Simulation summary

HSE06 hybrid DFT predicts that O2TeY2 in I4/mmm, no. 139 (at 5 GPa) has a calculated smallest direct gap of 3.187 eV. DFT (PBEsol) predicts that LaO4Ta in I4_1/amd, no. 141 (on the lattice of LaVO4) has a calculated smallest direct gap of 4.867 eV. HSE06 hybrid DFT predicts that Ag2Br4Pb in C2/m, no. 12 (+1.5% biaxial strain in the (010) plane) has a calculated smallest direct gap of 3.642 eV. DFT (PBEsol) gives tetragonal AgInS2 (-1.5% biaxial strain in the (001) plane) a calculated smallest direct gap of 0.290 eV. Experimentally, unstrained AgInS2 (chalcopyrite, I-42d) has a band gap of 1.9 eV (direct, at unspecified low temperature, electroreflectance). HSE06+D3(BJ) predicts that gamma-InSe has a calculated smallest direct gap of 1.149 eV. Experiment gives it a smallest direct gap of 1.35 eV (rhombohedral). DFT-LDA predicts that CsH6InLiRb in P3m1, no. 156 (+0.8% biaxial strain in the (0001) plane) has a calculated smallest direct gap of 1.313 eV. HSE06 hybrid DFT gives Ca2MnN2 in C2/m, no. 12 a calculated smallest direct gap of 0.774 eV and a largest spin moment on one atom of 2.748 μB. BEEF-vdW gives GeO8Pb2Si in C2/m, no. 12 (on the lattice of Sn2GeSiO8) (remark: doubtful: a control may not isolate what it is meant to, or may not be quite as described) a calculated smallest direct gap of 1.025 eV. r2SCAN50 predicts that AsCa2LiO in P4/mmm, no. 123 (on the lattice of LiCa2PO) has a calculated smallest direct gap of 3.212 eV. PBE0 predicts that wurtzite BeO (-0.75% biaxial strain in the (11-20) plane) has a calculated smallest direct gap of 10.40 eV. When unstrained BeO (wurtzite, P63mc) is measured, the band gap is 10.6 eV. B3PW91 gives Cd2HgMg3S6 in P3m1, no. 156 a calculated smallest direct gap of 2.410 eV. HSEsol predicts that Cl4OW in I4, no. 79 (+0.5% biaxial strain in the (001) plane) has a calculated smallest direct gap of 2.960 eV.